Computed values

Compound	Space group	Functional	Volume [Å³/atom]	experiment
Ti2Cr2CuTe8	Imm2	hybrid DFT (HSE06)	26.7	-
BaAg₂VS₄	I222	DFT-PBEsol	22.5	-
Hf₃VS₂Se₆	Cm	rVV10	23.9	-
Zn₃Se₂Te	I-4m2	Stillinger-Weber (force field)	24.7	-
InAl3SbAs3	P1	DFT (r2SCAN)	25.7	-
SrLa₅Ag₆	Cmmm	MACE-MPA-0 (machine-learned potential)	28.4	-
NbPtGe	Pnma	DFT (r2SCAN)	16.0	-
CaSnO3	Cmcm	hybrid DFT (HSE06)	12.2	CaSnO3 (Pm-3m): volume = 10.97 Å³/atom (diffraction)
Y₈Ti	I4/mmm	DFT (r2SCAN)	31.0	-
Ge₃Sn₃Pb₂	C2	DFT (r2SCAN)	31.8	-
Ag₃Sn	Cmcm	HSE12s	19.7	Ag3Sn (Pmmn): volume = 18.49 Å³/atom (diffraction)
Hf₁₀Zn₄AlGa	Cmmm	DFT (r2SCAN)	18.9	-
CsRbPdSe₂	Imm2	PET-OMAD-S (machine-learned potential)	30.0	-
HfTi2SiO8	Imm2	DFT-PBEsol	10.2	-
CrCo₂Ge	Cmmm	PET-OMat-S (machine-learned potential)	11.8	-
Fe₃Co₄	I4/mmm	EAM (force field)	11.3	-
BaMgGe	Pnma	DFT-PBEsol	27.5	BaMgGe (P4/nmm): volume = 28.42 Å³/atom (diffraction)
Hf₂TiOs	P4/mmm	BEEF-vdW	18.6	-
Ta₅MoSi₈	Amm2	DFT (r2SCAN)	14.9	-
Zn₄Al	C2/m	hybrid DFT (HSE06)	15.5	-
magnesium orthovanadate	R-3m	SevenNet-l3i5 (machine-learned potential)	11.6	-
Mn₅CuGe₂	Amm2	DFT (r2SCAN)	13.2	-
Ba2CaCu2ZnO6	P4/mmm	DFT (r2SCAN)	15.5	-
MgHg₂SSe₂	Cmc2₁	PET-OMAD-S (machine-learned potential)	26.5	-
Cd4O2SeS	I-4	hybrid DFT (HSE06)	21.1	-
Ba₂ZnSeO₆	Fm-3m	BEEF-vdW	13.3	-
Ca2Zn3In	Cm	MACE-MPA-0 (machine-learned potential)	22.9	-
Ag₃InSn₂	Cmcm	DFT (r2SCAN)	22.4	-
MgY2Sc	P4/mmm	optPBE-vdW	28.1	-
Sr₄Sn₂SbP₃	Cm	DFT (r2SCAN)	29.5	-
Fr₅AuBr₄	I4/mmm	hybrid DFT (HSE06)	52.9	-
SrCo₂Ga₂	P4/nmm	DFT-PBEsol	16.9	-